crystal	space group	method	atomic volume [Å³/atom]	measured
scheelite-type AgReO4	-	r2SCAN meta-GGA	13.9	volume 14.18 Å³/atom (297 K, diffraction)
Bi4S4I3Cl	Pm	r²SCAN+D3(BJ)	29.9	-
AlGaP2	P-4m2	PET-MAD-S 1.6 (machine-learned potential)	20.4	-
RbAgB2F8	Amm2	AM05	16.1	-